First-principles data

tetragonal AgCu<sub>2</sub>AuSn<sub>2</sub> (I4mm) was studied in PET-OMAD-S (machine-learned potential), where its K<sub>0</sub> equals 96 GPa.
Within DFT-PBEsol, the (11-20) surface of VNbN2 (P3m1) (4.7 Å film) (remark: doubtful: it includes the strain energy of another functional's geometry) is found to have an E<sub>surf</sub> of 1.50 J m⁻².
Within DFT-PBE, the rhombohedral TaVC<sub>2</sub>(11-20) surface (R-3m) (7.7 Å thick film) is found to have a nearest-neighbor distance averaged over all atoms of 2.060 Å, a film thickness (nucleus to nucleus) of 6.200 Å and a shortest interatomic distance of 1.944 Å.
Within MACE-MPA-0 (machine-learned potential), the neutral Va<sub>O</sub> defect in monoclinic Ba<sub>2</sub>OTe (C2/m) (+0.75% biaxial strain in the (11-20) plane of the ordered structure, 36-atom supercell, referenced to the pure elements) is found to have a defect formation enthalpy ΔH<sub>f</sub> of 4.67 eV.
Within DFT-PBE, trigonal ordered In<sub>0.5</sub>Ga<sub>0.5</sub>As<sub>0.5</sub>P<sub>0.5</sub> (P3m1) is found to have a mean atomic volume of 25.1 Å^3/atom.
monoclinic Al<sub>13</sub>Ge<sub>2</sub>P<sub>12</sub>As<sub>3</sub> (Cm) (small pair separation) was studied in DFT-PBE, where its lattice constant a equals 6.865 Å, its b-axis lattice constant equals 11.86 Å, its c-axis length equals 16.09 Å and its shortest Ge–Ge distance equals 3.892 Å.
Within PET-MAD-S 1.6+D3(BJ) (machine-learned potential), an atomically thin sheet of monoclinic ordered W<sub>0.5</sub>Mo<sub>0.5</sub>S<sub>1.5</sub>Se<sub>0.5</sub> (Cm) (3-layer-thick film) is found to have a cleavage energy E<sub>cl</sub> of 0.54 J m⁻².
Within optB88-vdW, the orthorhombic ordered Hf<sub>0.5</sub>ZrTi<sub>0.5</sub>N(010) surface (Amm2) (15.2 Å thick film) (remark: doubtful: it includes the strain energy of another functional's geometry) is found to have an E<sub>surf</sub> of 2.49 J m⁻².
Nb substituting for Hf in HfZrS3Te (P3m1) (1 in 4) was studied in PBE+D3(BJ) (remark: doubtful), where its DOS within ~0.4 eV of E<sub>F</sub> equals 0.332 states/eV per atom.
A 2D sheet of BiBr4I2In (P1, no. 1) (3-layer slab) was studied in rVV10, where its ionization potential equals 6.68 eV.
Within DFT-PBE, SnGe3Se2Te2 (Pm) is found to have a lattice constant a of 6.080 Å, a b-axis lattice constant of 4.177 Å and a c-axis length of 8.607 Å.
An atomically thin sheet of WSeTe was studied in DFT (r2SCAN), where its lattice constant a equals 3.434 Å and its thickness d from the bottommost to the topmost atom equals 3.459 Å.
Within DFT-PBEsol, Cd2TeS (P-4m2) is found to have a reciprocal of the direction-averaged inverse hole effective mass of 0.127 m0.
Within DFT-PBEsol, the Sb<sub>Zr</sub> defect in cubic cesium zirconium iodide (Fm-3m) (1-in-4 replacement) is found to have a substitution energy of 3.73 eV.
A neutral Ge vacancy (9-fold site) in Pd4GeSi (P-6) (36-atom cell) was studied in DFT-PBEsol, where its mean outward NN displacement Δr around the defect equals -0.100 Å and its maximum host-atom displacement equals 0.164 Å.
the tetragonal LaSi<sub>2</sub>NbO<sub>8</sub>(100) surface (I-4m2) (6.9 Å thick film) was studied in HSE06@PBE, where its calculated band gap equals 4.54 eV.
Within DFT-PBEsol, the Sn<sub>Al</sub> defect (site 2 of 2) in rhombohedral ordered In<sub>0.5</sub>Ga<sub>0.5</sub>AlO<sub>3</sub> (R3) (1-in-8 replacement) is found to have a lattice constant a of 5.083 Å, a c-axis length of 13.53 Å, a doped-site bond distance d<sub>avg</sub>, averaged over the 6 nearest neighbours of 2.088 Å and a change in cell volume per atom of 3.908 %.
Within DFT-PBEsol, YScInN3 (I4mm) is found to have an elastic stiffness coefficient c<sub>13</sub> of 123.3 GPa, an elastic stiffness coefficient c<sub>33</sub> of 279.4 GPa, an elastic stiffness coefficient c<sub>44</sub> of 115.5 GPa, a Poisson's ratio (Voigt–Reuss–Hill average) of 0.245, a polycrystalline P-wave velocity of 7.201 km/s and a polycrystalline transverse sound velocity of 4.185 km/s.
The neutral Se<sub>Te</sub> defect in monoclinic Cd<sub>3</sub>SeTe<sub>2</sub> (C2) (pure-element reservoirs, 24-atom supercell) was studied in PET-OMAD-S (machine-learned potential), where its defect formation enthalpy ΔH<sub>f</sub> equals -0.32 eV.
Within HSE06@PBE, the rutile stannic oxide(100) surface (P4<sub>2</sub>/mnm) (4.8 Å thick film) is found to have a calculated band gap of 3.26 eV. In the lab, bulk SnO2 (rutile, P42/mnm) shows a band gap of 3.8 eV (powder, UV-vis-NIR diffuse reflectance).
Within r2SCAN+rVV10, the (110) surface of CoNiSi2 (P4/mmm) (11.8 Å film) (remark: doubtful: it includes the strain energy of another functional's geometry) is found to have an E<sub>surf</sub> of 1.16 J m⁻².
Within DFT-PBE, rhombohedral Sc<sub>2</sub>ZnSnO<sub>6</sub> (R3) (remark: doubtful: it includes the strain energy of another functional's geometry) is found to have a formation enthalpy of -2.46 eV atom⁻¹.
Within DFT-PBE, the cubic palladium diarsenide(001) surface (Pa-3) (12.2 Å thick film) is found to have a work function Φ of 4.95 eV.
The N<sub>O</sub> defect in 2H-silver gallium oxide (dopant: N, 25%) was studied in HSE06+D3(BJ) (remark: doubtful: the step to a band edge, which was taken from another method's bands, may not hold here), where its calculated gap between the highest occupied and lowest unoccupied levels equals 0.000 eV.
the lonsdaleite germanium(11-20) surface (12.0-Å-thick slab passivated with hydrogen) was studied in DFT-PBEsol, where its calculated band gap equals 0.80 eV.
Within DFT-PBE, the (0001) surface of hexagonal Na3Bi (P63/mmc) (19.3 Å film) (remark: doubtful: it includes the strain energy of another functional's geometry) is found to have an E<sub>surf</sub> of 0.23 J m⁻².
The neutral Te<sub>Bi</sub> defect in rhombohedral SnBiSbTe<sub>4</sub> (R3m) (pure-element reservoirs, 28-atom supercell) was studied in rev-vdW-DF2, where its defect formation enthalpy ΔH<sub>f</sub> equals 1.19 eV.
Within DFT-PBEsol, the (100) surface of Ga3PAs2 (Pmn21) (5.9 Å film) is found to have a nearest-neighbor distance averaged over all atoms of 2.391 Å, a film thickness (nucleus to nucleus) of 4.525 Å and a shortest interatomic distance of 2.324 Å.
the hcp aluminum(0001) surface (P6<sub>3</sub>/mmc) (11.7 Å thick film) was studied in DFT-PBEsol (remark: doubtful), where its DOS within ~0.2 eV of E<sub>F</sub> equals 0.419 states/eV per atom.
Within PW91, the tetragonal LaRu<sub>2</sub>P<sub>2</sub>(101) surface (I4/mmm) (7.6 Å thick film) (remark: doubtful: it includes the strain energy of another functional's geometry) is found to have an E<sub>surf</sub> of 1.51 J m⁻².
orthorhombic ordered Al<sub>0.5</sub>In<sub>0.5</sub>As<sub>0.25</sub>Sb<sub>0.75</sub> (Amm2) was studied in DFT (r2SCAN) (remark: doubtful: the gap is so narrow that the bands may be inverted), where its reciprocal of the direction-averaged inverse hole effective mass equals 0.105 m0.
trigonal La<sub>2</sub>Pd<sub>3</sub>PtGa<sub>3</sub>Al<sub>3</sub> (P3m1) was studied in revTPSS (remark: doubtful: it includes the strain energy of another functional's geometry), where its formation enthalpy equals -0.85 eV atom⁻¹.